DFT results

[r2SCAN+rVV10] TiFePtNi [Pmmm], on the lattice of MnFePtNi (remark: doubtful): net spin moment = 0.5 Bohr magnetons per atom
[PET-OMat-S (machine-learned potential)] FeCo3Ni3Ge [P4mm]: arithmetic mean of the Voigt and Reuss shear moduli = 79.40 GPa, E_VRH = 203.3 GPa, single-crystal elastic constant C11 = 219.9 GPa, single-crystal elastic constant C12 = 120.8 GPa, single-crystal elastic constant C13 = 124.3 GPa, single-crystal elastic constant C33 = 210.0 GPa
[r²SCAN] anatase-type zirconia, (001) biaxial strain, ε = -1%: strain energy per atom = 2.341 meV atom⁻¹, average in-plane normal stress (+ tensile, − compressive) = -2.620 GPa
[MACE-MPA-0 (machine-learned potential)] YSbSe3 [Immm] (remark: doubtful: it relaxed to a cell whose proportions differ from the given one's by over 8%; without LO-TO splitting): maximum zone-center phonon frequency (no LO-TO splitting) = 178 1/cm
[r²SCAN] Ag9In2Sn [P2/m]: formation energy = 0.0 eV atom⁻¹
[GGA-PBE] zinc-blende BP [F-43m], +1.6% biaxial strain in the (001) plane: mean atomic volume = 12 Å³/atom; vs measured: unstrained BP (F-43m): volume 11.77 Å³/atom (diffraction)
[GGA-PBEsol] Ga2Al2AsSb3 [R3m]: mean atomic volume = 27 Å³/atom
[DFT-LDA] 2H-SiC [P63mc], started as wurtzite: mean atomic volume = 10 Å³/atom; vs measured: volume 10.34 Å³/atom (diffraction)
[LAK] MgHf2O5 [Cmcm], on the lattice of MgTi2O5: electron effective mass = 0.63 m0
[GGA-PBE] cubic elpasolite Rb2KVF6, uniaxial [111] strain of -2.4%: electronic DOS in a window of about ±0.2 eV centered on the Fermi energy = 0.751 states/eV per atom, spin polarisation near the Fermi level = 100 %, maximum local spin moment = 1.831 μB, strain energy per atom = 0.733 meV atom⁻¹, axial stress under uniaxial loading (tensile positive) = -0.675 GPa
[GGA-PBEsol] NiO8Cl2, sheet: net spin moment = 0.2 Bohr magnetons per atom
[PBE+D3(BJ)] TaW3S2Se6 [Pm], +0.75% uniaxial strain along [001]: electronic DOS in a window of about ±0.4 eV centered on the Fermi energy = 0.254 states/eV per atom, strain energy per atom = 0.162 meV atom⁻¹, axial stress under uniaxial loading (tensile positive) = 0.517 GPa
[GGA-PBEsol] CaCdO2 [P4/mmm], keeping the CaCuO2 lattice: average distance from each atom to its closest neighbor = 2.054 Å, average Cd-site bond length (4 nearest neighbors) = 1.912 Å
[EAM (force field)] Pt5AgCu3Al3 [P2/m] (remark: doubtful: it relaxed to a cell whose proportions differ from the given one's by over 8%): mean atomic volume = 14 Å³/atom
[PET-OMat-S (machine-learned potential)] Li3AuCl4 [I4/mmm]: mean atomic volume = 19 Å³/atom
[PET-OMat-S (machine-learned potential)] Pb3Ti2SiO9 [P4/mmm], pressurized to 5 GPa: mean atomic volume = 12 Å³/atom